Computed values

Task: estimate the DD-r²SCANH with spin-orbit coupling result for CuGa3As2Se2 (space group P-4m2).
Answer: calculated band gap 0.83 eV

Task: estimate the HSE06+D3 result for chalcopyrite ZnGeP2 (space group I-42d).
Answer: calculated band gap 1.87 eV
Experimentally, it has a band gap of 2.2 eV (chalcopyrite, 298 K).

Task: estimate the HSE06 result for Ba2Sb2Zn (space group Ibam).
Answer: calculated band gap 0.80 eV

Q: What does r²SCAN+rVV10 give for As2Co (space group P21/c)?
A: The calculated band gap is 0.23 eV.
When As2Co (P21/c) is measured, the band gap is 0.35 eV (thermal gap, approximate).

Q: What does r2SCAN give for AuOZr3 (space group Cmcm)?
A: The calculated band gap is 0.00 eV.

Q: What does HSE06 give for Th2Se5 (space group Pbcn)?
A: The calculated band gap is 1.30 eV.

Task: estimate the DD-r²SCANH with spin-orbit coupling result for ordered Ga0.2Al0.8Sb (space group Imm2).
Answer: calculated band gap 1.43 eV
Experimentally, Ga0.2Al0.8Sb (alloy, F-43m) has a band gap of 1.49 eV (300 K, cast ingot, p-type 8.6e17 to 2.8e18 cm-3, optical).

Task: estimate the HSE06 result for ordered GeSe0.75S0.25 (space group Pmn21).
Answer: calculated band gap 1.07 eV
Experiment gives GeSe0.75S0.25 (alloy, Pnma) a band gap of 1.27 eV (nanostructure, diffuse reflectance).

Task: estimate the r2SCAN result for SSe2Y2 (space group Immm).
Answer: calculated band gap 1.48 eV

Task: estimate the HSE06 result for Ag2HgS4Si (space group Pmn21).
Answer: calculated band gap 1.68 eV

Q: What does HSE06 give for As2S5Tl4 (space group Cm)?
A: The calculated band gap is 1.54 eV.

Task: estimate the r2SCAN result for Ni2Si (space group P-62m).
Answer: calculated band gap 0.00 eV
In the lab, Ni2Si (Pnma) shows a band gap of 0 eV (metallic, no gap).